Calculated properties

At the LAK level, a V(Li)^{0} center (next to 4 Li and 4 Pb) in Li3Pb (space group Fm-3m) (calculated in a cell of 32 atoms) shows a density of states within about 0.4 eV of the Fermi energy of 0.309 states/eV per atom.
According to PBEsol, a P(Ga)^{0} center (next to 4 As) in ordered GaP0.25As0.75 (space group Amm2) (referenced to the elemental phases, 48 atoms per supercell, biaxial ε∥ = -1.5% in (001)) (remark: doubtful) has a formation enthalpy of 2.42 eV.
At the PBEsol level, a S(P) center in Ca2SnPCl3 (space group P4/mmm) (substitution level 1/4) shows a density of states within about 0.4 eV of the Fermi energy of 0.165 states/eV per atom.
According to PBEsol, ordered InP0.5Sb0.5 (space group R3m) has a density of states within about 0.2 eV of the Fermi energy of 0.062 states/eV per atom.
According to PBEsol, the (001) surface of TaW2 (space group Fmmm) (thickness t = 13.5 Å) has a surface formation energy of 3.49 J/m^2.
At the WC level, the (100) surface of ordered W0.5Mo0.5Si2 (space group C2/m) (thickness t = 7.9 Å) shows a WF of 4.49 eV.
According to r2SCAN, the (0001) surface of rhombohedral Bi (space group R-3m) (15.5 Å film) has a surface formation energy of 0.17 J/m^2. In experiments on Bi (phase not stated), the mean surface energy is 0.5 J/m² (513 K).
According to LDA, the (11-20) surface of wurtzite InAs (thickness t = 6.5 Å) (remark: doubtful: it includes the strain energy of another functional's geometry) has a surface formation energy of 0.62 J/m^2. In the lab, InAs (F-43m) shows a surface energy of 0.43 J/m² (single crystal, (110) face, indentation).
At the vdW-DF-cx level, Be6MnFeCo2Zn6 (space group I-42m) shows a density of states within about 0.4 eV of the Fermi energy of 0.480 states/eV per atom, a spin polarization around the Fermi energy of 0.46 % and a maximum site-projected spin moment of 1.898 μB.
At the PBEsol level, CaNi2Si2 (space group I4/mmm) shows a lattice constant a of 3.947 angstrom, a unit-cell parameter c of 9.577 angstrom, a calculated density of 4.754 g/cm³, an average nearest-neighbor distance of 2.438 angstrom and a smallest interatomic separation of 2.283 angstrom. Measurements on it find a = 3.987, c = 9.672 Å (diffraction).
At the r2SCAN level, HfTiW2O8 (space group P1) shows an average nearest-neighbor distance around Ti (CN = 7) of 2.077 angstrom.
According to HSE06@PBE, the (001) surface of PtSiS (space group P2_13) (thickness t = 5.8 Å) has an electron affinity (EA) of 4.57 eV.
According to WC, LiFeN (space group P6_3mc) has a calculated Eg of 0.17 eV.
At the LDA level, Cu substituting for Co (site 3 of 3) in Co3Pd (space group Pmm2) (4.17% Cu) shows a density of states within about 0.4 eV of the Fermi energy of 0.947 states/eV per atom, a spin polarization around the Fermi energy of -56.37 %, a net spin magnetization integrated over the cell of 40.93 μB and a maximum site-projected spin moment of 1.744 μB.
At the PBEsol level, AlW2 (space group Fmmm) shows a density of states within about 0.2 eV of the Fermi energy of 0.537 states/eV per atom and a Fermi velocity averaged over the Fermi surface of 5.603 10⁵ m/s.
According to PBE, a (10-10)-oriented film of Ti (thickness ~14 Å, Ta replacing the outermost Ti atoms) has a magnetic moment per atom of 0.06 Bohr magnetons per atom.
At the revTPSS level, HfZr (space group C2/m) shows a calculated Eg of 0.00 eV.
According to optB88-vdW, a V(Nb)^{0} center in NbMoTe4 (space group P-6m2) (calculated in a cell of 24 atoms) has a density of states within about 0.4 eV of the Fermi energy of 0.412 states/eV per atom.
According to r2SCAN, a neutral B interstitial in Mg3ZnIn2 (space group P-62m) (36-atom cell) has a density of states within about 0.4 eV of the Fermi energy of 0.368 states/eV per atom.
According to PBE+D3, the (010) surface of Bi2Sb2Se3Te3 (space group Cm) (6.3 Å film) has an IP of 4.84 eV.
According to r²SCAN+SOC, a V(Ti)^{0} center (site 2 of 2) in HfZrTi2N4 (space group I-4m2) (relative to the pure elements, supercell of 32 atoms) (remark: doubtful: it includes the strain energy of another functional's geometry) has a formation enthalpy of 2.43 eV.
At the MS2 level, an Al(Ge) center in a sheet of GeSe (dopant: Al, 12.5%) shows a calculated largest gap near EF of 0.486 eV and a calculated highest occupied to lowest unoccupied eigenvalue gap of 0.000 eV.
According to PBEsol, NiCuAg (space group Cmcm) has a calculated density of 9.942 g/cm³, an average nearest-neighbor distance of 2.538 angstrom, a lattice constant a of 3.625 angstrom, a b-axis length of 11.31 angstrom, a unit-cell parameter c of 3.748 angstrom and an average nearest-neighbor distance around Cu (CN = 12) of 2.651 angstrom.
According to PBE, Si substituting for In in InAlPSb (space group Pmm2) (1 in 8) has a lattice constant a of 4.211 angstrom, a b-axis length of 4.342 angstrom, a unit-cell parameter c of 6.037 angstrom, an average bond length at the dopant site (4 nearest neighbors) of 2.495 angstrom and a per-atom volume change ΔV/V0 of -1.312 %.